Simulation summary

According to LDA, Zn5S3Se2 (R3m) (+2.4% uniaxial strain along [1-100], other dimensions held) has a computed bandgap energy of 1.32 eV.
According to PBEsol, NaFeN (P63mc) has a computed bandgap energy of 0.30 eV.
According to LDA, Ti2CS2 (I4/mmm) (+2.25% shear strain between [110] and [001]) has a computed bandgap energy of 0.00 eV.
At the r2SCAN level, LiCrS2 (C2/m) (+1.6% biaxial strain in the (001) plane) shows a computed bandgap energy of 1.58 eV.
At the LDA level, KLiBi2O6 (R3m) (on the lattice of KLiNb2O6) shows a computed bandgap energy of 0.00 eV.
At the PBE level, AsAlO3 (R3m) shows a computed bandgap energy of 3.79 eV.
At the GFN1-xTB (tight binding) level, WSeS (Cm) (+2% biaxial strain in the (001) plane) shows a computed bandgap energy of 1.34 eV. In the lab, WSeS (P3m1) shows an optical gap of 1.84 eV (film, 1 layer, photoluminescence band centre).
According to HSE06, zinc-blende CdTe has a computed bandgap energy of 1.60 eV. Experiment gives it a band gap of 1.5 eV (sphalerite, at Γ).
According to WC, SnGeO4 (Cmmm) (-0.75% uniaxial strain along [010]) has a computed bandgap energy of 0.57 eV.
According to PW91, Co3O4 (Fd-3m) (+2.4% biaxial strain in the (111) plane, other dimensions held) has a computed bandgap energy of 0.26 eV.
According to HSE06, SnSi7 (P-43m) (+1% biaxial strain in the (001) plane, other dimensions held) has a computed bandgap energy of 0.76 eV.
According to LDA, Fe5CdO8 (F-43m) (at 6 GPa) has a computed bandgap energy of 0.00 eV.